Computed values

formula & space group & system & functional & remark & result & measured \\
\hline
TaTi3C2Ge2 & Pmm2 & - & r²SCAN & - & lattice constant a 3.049 Å; lattice constant b 5.756 Å; lattice constant c 6.516 Å; density 7.172 g/cm³; mean distance to the nearest neighbour 2.309 Å; shortest distance from Ta to its first shell of neighbours 2.232 Å & - \\
HfS$_{2}$ & P$\bar{3}$m1, #164 & constrained to the HfSe$_{2}$ lattice & r2SCAN+D3(BJ) & - & mean distance to the nearest neighbour 2.566 Å; mean distance from the S site to its 3 nearest neighbours 2.566 Å & - \\
CSe2 & Pa-3 & - & r2SCAN+rVV10 & - & volume 29.4 Å³/atom & - \\
Ag$_{2}$SrGeS$_{3}$Se & P2, #3 & - & PBEsol & - & formation energy -0.73 eV/atom & - \\
NbSe$_{2}$ & Fmm2, #42 & - & HSE06+D3(BJ) & - & volume 20.4 Å³/atom & NbSe2 (P-6m2): volume 21.56 Å³/atom (diffraction) \\
Sc2Ti2CdSb & I4mm & - & SevenNet-l3i5 (machine-learned potential) & - & elastic constant C44 17.77 GPa; Poisson's ratio (Hill average) 0.391 & - \\
BaSiCl$_{6}$ & Fm$\bar{3}$m, #225 & - & LDA & - & mean electron effective mass 0.49 m_e & - \\
nitronium nitrate (N$_{2}$O$_{5}$) & - & at a pressure of 0.5 GPa & evGW@r2SCAN & - & calculated band gap 7.24 eV & - \\
C$_{14}$H$_{14}$N$_{4}$S$_{6}$ & P$\bar{1}$, #2 & - & rVV10 & - & calculated smallest direct gap 0.244 eV & - \\
NbTiN$_{2}$ & P4/mmm, #123 & biaxially strained by +0.8% in the (001) plane & PBEsol & - & density of states within about 0.2 eV of the Fermi level 0.460 states/eV per atom; mean Fermi velocity 7.972 10⁵ m/s; mean in-plane stress, positive in tension 5.753 GPa & - \\
Sn$_{2}$CuSb$_{3}$ & Cm, #8 & biaxially strained by -1% in the (001) plane & vdW-DF & - & density of states within about 0.4 eV of the Fermi level 0.223 states/eV per atom & - \\
Cu6Ga & R-3m & on the lattice of Cu6Pb & HISS+SOC & doubtful: it relaxed to a cell whose proportions differ from the given one's by over 8% & density of states within about 0.2 eV of the Fermi level 0.258 states/eV per atom & - \\